| crystal | symmetry | system | lab value | theory | remark | result |
|---|---|---|---|---|---|---|
| GaAlAs2 | P3m1 | - | - | r2SCAN meta-GGA | - | theoretical band gap 1.10 eV |
| Mo$_{3}$ZrN$_{4}$ | No. 164 | at 6 GPa | - | r2SCAN meta-GGA | - | unit-cell parameter a 2.881 Å; lattice constant c 11.46 Å; calculated density 8.767 g/cm3; ⟨d$_{NN}$⟩ 2.172 Å; smallest first-neighbour distance of molybdenum 2.150 Å; largest Mo–ligand distance in the first coordination shell 2.186 Å |
| NbTaP$_{2}$ | No. 44 | - | - | PET-MAD-S 1.6+D3(BJ) (machine-learned potential) | without LO-TO splitting | top zone-centre optical mode 373 cm-1 |
| CoTi | No. 187 | - | - | DFT-LDA | - | electronic density of states near the Fermi level (within about 0.2 eV) 1.346 states/eV per atom; Fermi-surface average of v$_{F}$ 2.253 10⁵ m/s |
| zinc-blende GeC | F-43m | +1% biaxial strain in the (001) plane | - | MACE-MPA-0 (machine-learned potential) | - | strain energy 2.219 meV/atom; average in-plane stress (σ$_{xx}$ + σ$_{yy}$)/2 (tensile > 0) 2.858 GPa |
| Fe5CoNi4 | C2/m | +6.75% shear strain between [010] and [001] | - | DFT (PBE) | - | ⟨d$_{NN}$⟩ 2.450 Å; smallest first-neighbour distance of cobalt 2.461 Å; largest Co–ligand distance in the first coordination shell 2.635 Å |
| Hf$_{2}$SrBaO$_{6}$ | No. 44 | - | - | DFT (PBEsol) | - | cell volume per atom 13.9 Å^3/atom |
| TaNS | No. 12 | - | - | SevenNet-l3i5 (machine-learned potential) | doubtful: it relaxed to a cell whose proportions differ from the given one's by over 8% | ΔH$_{f}$ -0.85 eV per atom |
| α-PbO | - | -0.5% biaxial strain in the (001) plane | - | PBE+D3(BJ) | doubtful | out-of-plane strain ε$_{⊥}$ for the (001) orientation 0.533 % |
| Cs2CuInBr6 | I4/mmm | - | - | PET-OMat-S (machine-learned potential) | - | cell volume per atom 35.2 Å^3/atom |
| Pt$_{2}$TiSe$_{6}$ | No. 164 | - | - | GFN1-xTB (tight binding) | - | electronic density of states near the Fermi level (within about 0.2 eV) 0.813 states/eV per atom |
| AlGaIn2As4 | P-42m, no. 111 | with the lattice vectors of In2GaAlSb4 | - | B3LYP | doubtful: the run may have ended in a false, metastable or unconverged electronic or spin state | theoretical min. direct gap 0.637 eV |
| Ga$_{2}$ZnNi | No. 164 | at 4 GPa | - | PET-MAD-S 1.6 (machine-learned potential) | - | cell volume per atom 15.3 Å^3/atom |
| Ru$_{2}$MoTi | No. 123 | - | - | DFT (PBE) | - | electronic density of states near the Fermi level (within about 0.2 eV) 0.781 states/eV per atom; Fermi-surface average of v$_{F}$ 4.235 10⁵ m/s |
| SnTiBa$_{2}$O$_{6}$ | No. 123 | +3% uniaxial strain along [110] | - | LAK | - | theoretical min. direct gap 2.413 eV |
| InTi | No. 221 | on the lattice of HfIn | - | PET-OMat-S (machine-learned potential) | without LO-TO splitting | top zone-centre optical mode 157 cm-1 |
| Nb$_{2}$TiCN$_{2}$ | No. 156 | on the lattice of HfNb2CN2 | - | r2SCAN meta-GGA | - | electronic density of states near the Fermi level (within about 0.2 eV) 0.477 states/eV per atom |
| CuAu-ordered GaInP$_{2}$ | No. 115 | +1% biaxial strain in the (001) plane | - | GFN1-xTB (tight binding) | - | cell volume per atom 24.3 Å^3/atom |
| Au$_{2}$Mn | No. 139 | at 10 GPa | Au2Mn (CaC2 type, I4/mmm) at ambient pressure: ordered moment = 3 μB (for Mn) | DFT-LDA | - | electronic density of states near the Fermi level (within about 0.2 eV) 0.326 states/eV per atom; Fermi-surface average of v$_{F}$ 7.622 10⁵ m/s; degree of spin polarisation around E$_{F}$ -3.10 %; max. atomic spin moment m$_{s}$ 3.695 μ_B |
| Al$_{2}$SbAs | No. 160 | -0.8% biaxial strain in the (0001) plane | - | DFT (PBE) | - | theoretical min. direct gap 0.396 eV |
| Cd$_{5}$S$_{4}$Se | No. 160 | - | - | DFT (PBEsol) | doubtful: the differences between the cells may be largely numerical noise or rounding | m$_{e}$* 0.09 m₀ |
| Cd$_{3}$ZnBe$_{2}$Se$_{6}$ | No. 1 | - | - | DFT (PBEsol) | - | calculated density 5.410 g/cm3; ⟨d$_{NN}$⟩ 2.344 Å; unit-cell parameter a 6.947 Å; unit-cell parameter b 6.951 Å; lattice constant c 6.990 Å; average distance from the Se site to its first coordination shell 2.450 Å |
| BeGeP$_{2}$ | No. 122 | +3% uniaxial strain along [001], other dimensions held | - | DFT (PBEsol) | - | strain energy 7.367 meV/atom; uniaxial stress (+ tensile, − compressive) 4.564 GPa |
| L12 MnNi3 | Pm-3m | +2% uniaxial strain along [111] | - | MEAM (force field) | - | strain energy 3.251 meV/atom; uniaxial stress (+ tensile, − compressive) 4.590 GPa |
| MoVSTe3 | P3m1 | - | - | PBE+D3(BJ) | - | cell volume per atom 22.0 Å^3/atom |
| VAlSr$_{4}$O$_{8}$ | No. 12 | - | - | PET-MAD-S 1.6 (machine-learned potential) | - | Hill-averaged shear modulus G$_{H}$ 83.13 GPa; VRH Young's modulus 205.6 GPa |
| Ti$_{2}$N$_{2}$ClBr | No. 25 | +0.75% biaxial strain in the (001) plane | - | PBE+D3(BJ) | without LO-TO splitting | top zone-centre optical mode 628 cm-1 |
| SnMgO$_{2}$ | No. 74 | - | - | r2SCAN+rVV10 | - | orientationally averaged effective hole mass (harmonic average) 0.443 m₀ |
| AlScLa$_{2}$O$_{6}$ | No. 123 | at 4 GPa | - | DFT (PBE) | - | unit-cell parameter a 5.501 Å; lattice constant c 3.959 Å; calculated density 6.178 g/cm3; ⟨d$_{NN}$⟩ 2.072 Å; smallest first-neighbour distance of lanthanum 2.751 Å; largest La–ligand distance in the first coordination shell 2.776 Å |
| VMo$_{2}$WS$_{8}$ | No. 44 | -3.6% biaxial strain in the (010) plane, other dimensions held | - | DFT-LDA | - | electronic density of states near the Fermi level (within about 0.4 eV) 0.286 states/eV per atom; strain energy 43.57 meV/atom; average in-plane stress (σ$_{xx}$ + σ$_{yy}$)/2 (tensile > 0) -12.61 GPa |
| CuV2Se4 | Fd-3m | - | - | HSE03 | not the ground state | max. atomic spin moment m$_{s}$ 1.659 μ_B |
| ZnAl2O4 spinel | Fd-3m | -1.5% biaxial strain in the (001) plane | unstrained ZnAl2O4 (Fd-3m): volume = 9.46 Å³/atom (diffraction) | MACE-MPA-0 (machine-learned potential) | - | cell volume per atom 9.6 Å^3/atom |